First-principles data

With DFT-r2SCAN, we obtain for YPdGa in P-62m a volume of 20 Å³ per atom.
Calculations on Ba2ScTaO6 in No. 25 with MACE-MPA-0+D3(BJ) (machine-learned potential) yield a volume of 14 Å³ per atom.
Calculations on Fe2P2O7 in No. 12 with DFT (LDA) yield a volume of 10 Å³ per atom. In experiments on Fe2P2O7 (P21/c), the volume is 11.11 Å³/atom (298 K, diffraction).
With DFT-r2SCAN, we obtain for Mn2Pd3Ni3 in Pmmm a volume of 13 Å³ per atom.
With DFT-HSE06, we obtain for CsHgAlCl6 in No. 149 a volume of 33 Å³ per atom.
Calculations on UPtGa in No. 189 with DFT-HSE06 yield a volume of 20 Å³ per atom.
With PET-OMat-S (machine-learned potential), we obtain for TiAl3N4 in Pm-3m a volume of 9 Å³ per atom.
Calculations on CaRhO6Br in P312 (-1.2% biaxial strain in the (0001) plane) with DFT-PBEsol yield a volume of 12 Å³ per atom.
With DFT-PBEsol, we obtain for Sc3C2 in No. 166 (under 10 GPa pressure) a volume of 15 Å³ per atom.
With PET-OMat-S (machine-learned potential), we obtain for Mn3Fe2Co2 in No. 69 (+1.6% [001] uniaxial strain) a volume of 11 Å³ per atom.
Calculations on Sc6AlN7 in No. 139 (under 1.5 GPa pressure) with DFT-PBEsol yield a volume of 11 Å³ per atom.
With DFT (LDA), we obtain for CTe2 in No. 60 (under 0.5 GPa pressure) a volume of 29 Å³ per atom.
Calculations on LaYScAlO6 in No. 146 ((0001) in-plane biaxial strain of +1.6%) with MACE-MPA-0+D3(BJ) (machine-learned potential) yield a volume of 12 Å³ per atom.
With DFT-HSE06, we obtain for ZnGaSnAs3 in No. 44 a volume of 25 Å³ per atom.
Calculations on ScCr2Ge2 in No. 139 ((001) in-plane biaxial strain of -1%) with HSEsol yield a volume of 17 Å³ per atom.
Calculations on CsNiO2 in No. 63 (spin polarisation off) with MS1 yield a volume of 22 Å³ per atom.